Computed values

CdCl2 (R-3m), +3% biaxial strain in the (0001) plane by HSE06@PBE -> calculated band gap 4.47 eV; vs lab value: unstrained CdCl2 (R-3m): band gap = 6.4 eV (single crystal, near-normal-incidence reflectance)
PbSnCs2Cl3Br3 (Pm), under 3 GPa by LAK -> calculated band gap 1.56 eV
Cd2Li2NAs (R3m), under 5 GPa by PBE -> calculated band gap 0.00 eV
VOCl, two-dimensional structure, under an in-plane biaxial strain of +1% by r2SCAN+rVV10 -> calculated band gap 0.26 eV
strontianite (SrCO3) (Pnma) by HSE06@PBE -> calculated band gap 6.52 eV
Ba4ScSbTa2O12 (P4/mmm), +2% [110] uniaxial strain by vdW-DF-cx -> calculated band gap 0.00 eV
Zn2MgO3 (Cm), Cm ordering, 44% unlike pairs by HSE06@PBE -> calculated band gap 3.28 eV; vs lab value: Zn2MgO3 (alloy, P63mc): band gap = 3.99 eV (film, optical transmission)
α-quartz SiO2 (P3221) by rev-vdW-DF2 -> calculated band gap 6.79 eV; vs lab value: band gap = 9.0 eV (quartz, approximate)
MoWSe3Te (P3m1), -2.25% [1-100] uniaxial strain by HSE06@PBE -> calculated band gap 1.09 eV
columbite-type SnO2 by PBE0@PBE -> calculated band gap 3.71 eV; vs lab value: SnO2 (Pbcn): band gap = 3.74 eV (film, optical transmission)
2H-WS2, -1.5% [11-20] uniaxial strain by HSE06@PBE -> calculated band gap 1.49 eV; vs lab value: unstrained WS2 (P63/mmc): band gap = 1.35 eV (indirect)
Sr4RhTaO8 (C2/m), +6.75% shear strain between [100] and [010] by r2SCANh -> calculated band gap 1.70 eV